DFT results

Ga4AlAs3N2 (space group No. 5), at p = 4 GPa / PET-OMAD-S (machine-learned potential) (remark: without LO-TO splitting) / top optical phonon 617 cm-1
FeB-type TiSi (space group No. 62), biaxially strained by -0.5% in the (001) plane / SevenNet-l3i5 (machine-learned potential) (remark: without LO-TO splitting) / top optical phonon 443 cm-1
BaCa2O3 (space group Immm) / DFT-PBEsol (remark: without LO-TO splitting) / top optical phonon 391 cm-1
ferroelectric LiNbO3 (space group R3c) / DFT-r2SCAN (remark: without LO-TO splitting) / top optical phonon 889 cm-1; vs measured: LiNbO3 (R-3): highest zone-centre phonon = 738 cm⁻¹ (powder, Raman scattering)
LiBaSH (space group No. 129) / DFT-PBEsol (remark: without LO-TO splitting) / top optical phonon 693 cm-1
SiC (space group No. 38) / DFT (LDA) (remark: without LO-TO splitting) / top optical phonon 764 cm-1; vs measured: SiC (3C (zinc blende), F-43m): highest zone-centre phonon = 797.5 cm⁻¹ (292 K, FTIR reflectance)
Pb3Sn2S3Se2 (space group R3m) / PET-MAD-S 1.6 (machine-learned potential) (remark: without LO-TO splitting) / top optical phonon 242 cm-1
CGe5Si2 (space group No. 25) / GFN1-xTB (tight binding) (remark: without LO-TO splitting) / top optical phonon 424 cm-1
Cs2CuAuO4 (space group No. 38) / MACE-MPA-0+D3(BJ) (machine-learned potential) (remark: doubtful: it relaxed to a cell whose proportions differ from the given one's by over 8%; without LO-TO splitting) / top optical phonon 602 cm-1
NaAlSe2 (space group C2), -1.2% uniaxial strain along [010] / DFT-r2SCAN (remark: without LO-TO splitting) / top optical phonon 443 cm-1
CuAl2-type Ta2Ni (space group No. 140), biaxially strained by +1% in the (100) plane / EAM (force field) (remark: without LO-TO splitting) / top optical phonon 292 cm-1
wolframite-type InTaO4, +1% uniaxial deformation along [010] / DFT-r2SCAN (remark: without LO-TO splitting) / top optical phonon 817 cm-1; vs measured: unstrained InTaO4 (P2/c): highest zone-centre phonon = 829 cm⁻¹ (powder, Raman scattering)